| Crystal | Symmetry | Case | Functional | Remark | Result | experiment |
|---|---|---|---|---|---|---|
| Nb2GdB2H4 | Cmmm | - | r2SCAN meta-GGA | - | shear modulus 101 GPa; Young's modulus 254 GPa | - |
| Li7VF9 | Cm | - | r2SCAN+U | - | volume 9.0 Å³ per atom | - |
| UTaCN | Pnma | - | r2SCAN meta-GGA | - | net magnetic moment 0.00 μB per atom | - |
| Ni2Mg4SiO8 | I4/mmm | - | r2SCAN+U | - | largest atomic moment 1.65 μB; magnetisation 0.00 T; lead of parallel spins over the best other order -116.5 meV per magnetic atom | - |
| BeFe4B | P4/nbm | transition: Curie | PBE linear response, Monte Carlo | - | Curie temperature by linear response 862 K | - |
| SnHgAg2Se4 | Pmn21 | - | r2SCAN+rVV10 | - | formation energy -0.26 eV per atom | - |
| epsilon-iron(III) oxide-hydroxide | - | element: Fe | PBEsol+U+V | - | mean U by linear response 6.09 eV; mean V to the ligands by linear response 0.94 eV; d share of the valence-band top by PBEsol+U+V 17 % | - |
| delafossite CuTaN2 | R-3m | - | DFT (PBE) | - | net magnetic moment 0.00 μB per atom | - |
| La4GeTeS2Br2 | R3m | - | r2SCAN+D4 | - | volume 32.3 Å³ per atom | - |
| UAsSe | P4/nmm | - | r2SCAN meta-GGA | metallic, and in good metals electrons carry most of the heat | Debye mean of the sound speeds 2.58 km/s; highest sound speed in any direction 4.38 km/s; lowest sound speed in any direction 2.12 km/s; acoustic impedance of a polycrystal 37.6 MRayl; least lattice thermal conductivity at 300 K by Cahill's model 0.57 W/(m K) | - |
| Pb2S3 | Pnma | compare: mixture | DFT (PBE) | - | volume in PBE 29.91 Å³ per atom; formation energy in PBE -0.294 eV per atom | - |
| BiCoO3 | Pnma | - | r2SCAN+U | - | density 8.90 g/cm³; energy above competing phases 101 meV/atom | - |
| ZnSi4C3N2 | Cmc21 | - | r2SCAN meta-GGA | - | density 3.89 g/cm³; energy above competing phases 64 meV/atom; cohesive energy 5.79 eV/atom | - |
| SnScLi | P63/mmc | - | DFT (PBE) | - | volume 20.3 Å³ per atom | - |
| BiGaB2O6 | C2 | - | HSE06 hybrid DFT | - | volume 14.6 Å³ per atom | - |
| Sn2TlCl5 | I4/mcm | - | HSE06 hybrid DFT | - | computed band gap 3.75 eV | - |
| Ag2S | Cmcm | - | HSEsol | - | volume 23.1 Å³ per atom | Ag2S (P21/c): volume 18.95 Å³/atom (diffraction) |
| manganese(II) metasilicate | R-3 | - | r2SCAN+U | - | volume 9.5 Å³ per atom | MnSiO3 (P-1): volume 11.60 Å³/atom (diffraction) |
| ZrCr3Cs2O12 | R32 | - | r2SCAN meta-GGA | - | volume 17.6 Å³ per atom | - |
| AgTlS | Pnma | gap: HSE06, wavelength: 589, thickness: 500 | r2SCAN with independent particles and HSE06's gap, where absorption reaches 1 per μm | - | photon energy at which absorption reaches 1 per μm 1.64 eV | - |
| carobbiite (potassium fluoride) | - | - | DFT (PBE) | - | net magnetic moment 0.00 μB per atom | - |
| bismuth orthoborate | R3 | - | r2SCAN+rVV10 | - | formation energy -1.98 eV per atom | - |
| V5Cs2O13 | I4mm | - | r2SCAN+U | - | largest atomic moment 0.61 μB; magnetisation 0.00 T; lead of parallel spins over the best other order -5 meV per magnetic atom | - |
| Sr2NbMoO6 | P21/c | - | HSE06 hybrid DFT | - | computed band gap 1.12 eV | - |
| K2NiAs2 | Cmcm | - | r2SCAN meta-GGA | - | volume 27.6 Å³ per atom | volume 26.32 Å³/atom (diffraction) |
| Cs2SiTe3 | C2/m | - | DFT (PBE) | - | density 3.89 g/cm³; cohesive energy 2.92 eV/atom | - |
| NaSi2N3 | Cmc21 | - | HSE06 hybrid DFT | - | net magnetic moment 0.00 μB per atom | - |
| BaAlSn | P-6m2 | - | r2SCAN+rVV10 | - | formation energy -0.58 eV per atom | - |
| GeSbH4Cl3 | P1 | - | r2SCAN+D4 | - | computed band gap 2.83 eV | - |
| MoRb2F6 | I4/mmm | - | r2SCAN+U | the magnetic order is undecided | net magnetic moment 0.22 μB per atom | - |
| Al3BO6 | P1 | - | r2SCAN meta-GGA | - | computed band gap 5.96 eV | - |
| ZnCd2BaSe4 | I-42m | - | HSE06 hybrid DFT | - | computed band gap 0.77 eV | - |